Simulation summary

| formula | space group | case | theory | remark | result | measured |
|---|---|---|---|---|---|---|
| Ag1 C1 N1 O1 | Pm | - | HSE06+D3 | - | volume 14.9 Å³/atom | - |
| Ga1 In1 Sb2 | Cmmm | - | r²SCAN | doubtful: it relaxed to a cell whose proportions differ from the given one's by over 8% | enthalpy of formation 0.19 eV per atom | - |
| Ag3NO3Se | R3c | +1.5% uniaxial strain along [1-100] | GGA-PBEsol | doubtful | direction-averaged hole mass mh (harmonic mean) 1.356 mₑ | - |
| ramsdellite TiO2 | Pnma | under biaxial strain of -1% in the (100) plane | G0W0+BSE | - | Eb (lowest direct exciton) 0.534 eV; spectral position of the lowest-energy bright exciton 3.763 eV; real part of the complex refractive index at 589 nm with excitonic effects 2.491 | unstrained TiO2 (orthorhombic): refractive index = 2.586 (293 K); unstrained TiO2 (rutile, P42/mnm): exciton binding energy = 4 meV |
| Nb1 P2 Ta1 | P3m1 | - | r²SCAN | - | mean density of states in a window of roughly ±0.2 eV centred on EF 0.536 states/eV per atom | - |
| Al1 Fe5 Ni6 | Immm | uniaxial [001] strain of +1.5% | GGA-PBEsol | - | maximum first-shell bond length around nickel 2.558 angstrom; avg. transverse strain εT -0.550 % | - |
| F6 Na2 U1 | Immm | - | HSE | - | largest local spin magnetic moment μ_spin 1.982 Bohr magnetons | - |
| N2 O1 Ta1 Y1 | Pmc21 | - | MACE-MPA-0 (machine-learned potential) | - | Hill-averaged shear modulus GH 50.15 GPa; Young's modulus (Voigt–Reuss–Hill average) 132.1 GPa; VRH Poisson's ratio 0.317; polycrystalline P-wave velocity 4.866 km s⁻¹; transverse sound velocity vt of the polycrystalline aggregate 2.518 km s⁻¹; Debye temperature from elastic constants 355.3 K | - |
| Ba2 O6 Ta1 Ti1 | P4/mmm | - | MS-PBEl | - | mean density of states in a window of roughly ±0.2 eV centred on EF 0.230 states/eV per atom | - |
| Ag1 In1 Li2 | F-43m | - | DFT-LDA | - | mean density of states in a window of roughly ±0.2 eV centred on EF 0.327 states/eV per atom; mean Fermi speed 10.20 10⁵ m/s | - |
| Ni4 Pd5 | Immm | - | r²SCAN | - | maximum first-shell bond length around palladium 2.777 angstrom | - |
| Au1 Os1 Sc2 | P4/mmm | - | PET-OMat-S (machine-learned potential) | - | volume 18.2 Å³/atom | - |
| La2 Ni1 Pd1 Pt8 | P6/mmm | under biaxial strain of +1% in the (10-10) plane | GGA-PBEsol | - | volume 18.0 Å³/atom | - |
| RuPd2NiSi4 | Pm | - | r²SCAN | - | volume 13.7 Å³/atom | - |
| Cu2SnSe2Te | Imm2 | - | PET-MAD-S 1.6 (machine-learned potential) | - | volume 25.0 Å³/atom | - |
| VPtSe2Te2 | P-3m1 | - | PBEsol+SOC | - | mean density of states in a window of roughly ±0.2 eV centred on EF 0.546 states/eV per atom; largest local spin magnetic moment μ_spin 1.369 Bohr magnetons; maximum absolute m_orb over all atomic sites 0.058 Bohr magnetons | - |
| W2O5 | C2/c | -3% biaxial strain in the (001) plane | r²SCAN+SOC | - | computed band gap 0.00 eV | - |
| Al1 Mo6 Nb1 | P4/mmm | under biaxial strain of +1.5% in the (001) plane | rVV10 | - | mean density of states in a window of roughly ±0.2 eV centred on EF 0.911 states/eV per atom | - |
| Au1 Cu1 In1 Pd1 | Pmmm | - | HSE | doubtful: it includes the strain energy of another functional's geometry | enthalpy of formation -0.37 eV per atom | - |
| Mg2AuZn3 | R-3m | - | PET-OMat-S (machine-learned potential) | without LO-TO splitting | highest phonon wavenumber at q = 0 (without LO–TO splitting) 265 1/cm | - |
| AgInSe2 | P42/m | - | HSE | - | volume 38.2 Å³/atom | AgInSe2 (I-42d): volume = 27.27 Å³/atom (diffraction) |
| C9H5N | P-1 | under biaxial strain of +1.5% in the (001) plane | HSE06+D3(BJ) | - | computed direct band gap 3.915 eV | - |
| Pt2ZnSi2 | P-3m1 | at 8 GPa | HSEsol | - | computed band gap 0.00 eV | - |
| Sn2OF2 | P42/nmc | - | SevenNet-l3i5 (machine-learned potential) | - | enthalpy of formation -1.87 eV per atom | - |
| Cr1 Hf3 N6 Ta2 | C2/m | - | PBEsol+DMFT | - | largest lasting magnetic moment of any d shell in the paramagnetic regime 0.289 Bohr magnetons; maximum equal-time d-shell moment 1.704 Bohr magnetons; ratio of the quasiparticle effective mass to the band mass 1.149 | - |
| K1 O2 Ta1 | R3m | - | GGA-PBEsol | - | volume 12.5 Å³/atom | - |
| Ga2 Mn1 Ni1 Rh2 Ti2 | P-4m2 | - | r²SCAN | - | enthalpy of formation -0.66 eV per atom | - |
| beta-Mo2N | - | uniaxial [110] strain of +2.4% | MS1 | - | reflectance (589 nm) 57.21 %; n at 589 nm 4.347; extinction coefficient k at 589 nm 3.471; n at 193 nm 1.590; extinction coefficient k at 193 nm 2.482 | - |
| N5 Nb4 Ti1 | C2/m | under 12 GPa | r²SCAN | - | maximum first-shell bond length around titanium 2.092 angstrom; volume change -3.637 % | - |
| scheelite-type PbWO4 | I41/a | - | MACE-MPA-0 (machine-learned potential) | - | bulk modulus K 73 GPa | bulk modulus = 64 GPa (scheelite, 298 K, isothermal, K' fixed at 4, high-pressure X-ray diffraction) |
| Br2 I4 Nb1 Rb2 | C2/m | uniaxial [100] strain of +0.5% | vdW-DF-cx | - | mean density of states in a window of roughly ±0.2 eV centred on EF 0.986 states/eV per atom | - |
| Ta2 W7 | P-3m1 | - | r²SCAN | - | mean density of states in a window of roughly ±0.2 eV centred on EF 0.322 states/eV per atom | - |